Computed values

| formula | space group | system | experiment | theory | cell volume per atom [Å3/atom] |
|---|---|---|---|---|---|
| yavapaiite-type BaMoP₂O₈ | - | - | volume = 14.06 Å³/atom (diffraction) | PET-OMat-S (machine-learned potential) | 14.9 |
| CaZn₂Sb₂ | P3̄m1 | - | volume = 25.50 Å³/atom (diffraction) | PET-OMAD-S (machine-learned potential) | 24.7 |
| zinc-blende CdTe | F-43m | -0.75% biaxial strain in the (001) plane | unstrained CdTe (F-43m): volume = 34.01 Å³/atom (diffraction) | DFT-LDA | 33.4 |
| Ba₂SbF | P4/mmm | - | - | RPBE | 36.2 |
| cubic perovskite SrNbO₃ | - | -0.75% equibiaxial strain in (110) | unstrained SrNbO3 (Pnma): volume = 13.07 Å³/atom (diffraction) | GGA-PBE | 13.3 |
| HgZn₃O₄ | P3m1 | - | - | SevenNet-0 (machine-learned potential) | 13.7 |
| tetragonal potassium metaniobate | - | - | volume = 12.98 Å³/atom (diffraction) | SCAN | 13.2 |
| MgZnO2 | R3m | -2% biaxial strain in the (10-10) plane | - | rigid-ion Morse (force field) | 11.7 |